- AlCuNi₂ (Fm-3m): r²SCAN volume 11.3 Å³ per atom
- HfSi (Cmcm): r²SCAN volume 16.9 Å³ per atom; vs experiment: HfSi (Pnma): volume = 16.97 Å³/atom (diffraction)
- ZnPb₂F₆ (I4/mmm): r²SCAN density 7.97 g/cm³, energy above competing phases 15 meV/atom, cohesive energy 3.94 eV/atom
- KSbTe₂ (R-3m): r²SCAN+rVV10 lowest optical vibration 64 cm⁻¹, highest vibration at Γ, with the longitudinal shift 170 cm⁻¹
- monoclinic BiBaO₃ (C2/m): r²SCAN+rVV10 formation energy -2.07 eV per atom
- ReScSi (P-62m): a learned potential, harmonic, on a structure that the potential relaxed and DFT didn't lowest optical phonon at Γ (negative if imaginary) by a learned potential 114 cm⁻¹, highest phonon at Γ without the LO shift by a learned potential 424 cm⁻¹, lowest phonon among the waves that double the cell (negative if imaginary) by a learned potential 74 cm⁻¹, most imaginary phonon (negative, or 0 if there is none) by a learned potential 0 cm⁻¹, top of the phonon spectrum by a learned potential 434 cm⁻¹, mean phonon frequency by a learned potential 237 cm⁻¹
- AlK₂F₅ (P4/mmm): r²SCAN+rVV10 shear modulus 20 GPa, Young's modulus 50 GPa
- ScAg₃F₁₂ (R-3): r²SCAN+rVV10 formation energy -1.90 eV per atom
- SnTa2O6 (C2/c): r²SCAN volume 13.0 Å³ per atom; vs experiment: SnTa2O6 (Cc): volume = 12.85 Å³/atom (diffraction)
- CrRbF₄ (P4/mmm): r²SCAN theoretical least direct gap 2.64 eV
- OsMo₂ (Cmcm): r²SCAN formation energy 0.22 eV per atom
- LiBH₄ (R3): a learned potential, harmonic, on a structure that the potential relaxed and DFT didn't lowest optical phonon at Γ (negative if imaginary) by a learned potential -57 cm⁻¹, highest phonon at Γ without the LO shift by a learned potential 2521 cm⁻¹, lowest phonon among the waves that double the cell (negative if imaginary) by a learned potential -175 cm⁻¹, most imaginary phonon (negative, or 0 if there is none) by a learned potential -175 cm⁻¹, top of the phonon spectrum by a learned potential 2544 cm⁻¹